{"compound": "Al5N2P2As", "space_group": "R3m", "method": "PBEsol", "volume [Å^3/atom]": 16.5}
{"compound": "Hg3SSeTe(11-20) surface", "space_group": "P3m1", "system": "film thickness 4.5 Å", "method": "SevenNet-l3i5 (machine-learned potential)", "surface energy σ [J m-2]": 0.05}
{"compound": "cubic BAs", "space_group": "F-43m", "method": "PBE0@PBE", "calculated lowest direct bandgap [eV]": 4.760, "measured": "smallest direct gap = 4.12 eV (298 K, ellipsometry)"}
{"compound": "GeSnO4(100) surface", "space_group": "Cmmm", "system": "film thickness 6.5 Å", "method": "MACE-MPA-0+D3(BJ) (machine-learned potential)", "surface energy σ [J m-2]": 1.13}
{"compound": "NbMoSSe3", "space_group": "P3m1", "method": "rev-vdW-DF2", "N(E) within ~0.4 eV of E_F [states/eV per atom]": 0.428}
{"compound": "AuAlGa(110) surface", "space_group": "F-43m", "system": "film thickness 6.4 Å", "method": "WC", "WF [eV]": 4.54}
{"compound": "BaCd2Sb2", "space_group": "P-3m1", "method": "PBE", "lattice constant a [Å]": 4.872, "lattice constant c [Å]": 8.156, "D_calc [g/cm³]": 6.000, "mean nearest-neighbour (NN) spacing [Å]": 3.057, "smallest interatomic separation [Å]": 2.936, "measured": "a = 4.77, c = 8.08 Å (single crystal, single-crystal X-ray diffraction)"}
{"compound": "Co2HfSi2(100) surface", "space_group": "I4/mmm", "system": "film thickness 7.4 Å", "method": "LDA", "N(E) within ~0.2 eV of E_F [states/eV per atom]": 0.988}
{"compound": "MnFe2", "space_group": "Cmmm", "method": "MEAM (force field)", "frequency of the lowest Γ-point optical mode (negative values denote imaginary frequencies) [1/cm]": 60.41}
{"compound": "Cu3Ge (copper germanide)", "space_group": "P-6m2", "system": "neutral O interstitial, supercell size: 36 atoms, chemical potential limit: Cu-rich", "method": "PBEsol", "remark": "doubtful", "defect formation energy [eV]": -0.76}
{"compound": "Be2YNbSi2", "space_group": "P-3m1", "method": "PET-OMat-S (machine-learned potential)", "Hill-averaged shear modulus G_H [GPa]": 109.2, "E_Hill [GPa]": 255.1, "C11 [GPa]": 290.8, "C12 [GPa]": 63.59, "C13 [GPa]": 60.43, "C33 [GPa]": 213.7}
{"compound": "AgIn", "system": "(100) film, about 7 Å thick (on the ordered crystal's own axes)", "method": "PBEsol", "N(E) within ~0.2 eV of E_F [states/eV per atom]": 0.396}
{"compound": "HfZr2CN2", "space_group": "P3m1", "system": "neutral C vacancy, calculated in a cell of 24 atoms", "method": "r2SCAN", "mean radial displacement of the defect's first coordination shell (positive outward) [Å]": 0.060, "maximum host-atom displacement Δr_max [Å]": 0.063}
{"compound": "CdHgTe2", "space_group": "P-4m2", "method": "r2SCAN", "calculated largest spacing between adjacent energy levels near the Fermi level [eV]": 0.265, "calculated ε(lowest unoccupied) − ε(highest occupied) [eV]": 0.265}
{"compound": "WMo3Te8", "space_group": "Pmm2", "system": "neutral native Mo interstitial, supercell size: 24 atoms, reference: pure elements", "method": "rev-vdW-DF2", "defect formation energy [eV]": 2.88}
{"compound": "Hf3Zr2S5Te5", "space_group": "P3m1", "method": "TPSS", "remark": "doubtful", "N(E) within ~0.4 eV of E_F [states/eV per atom]": 0.214}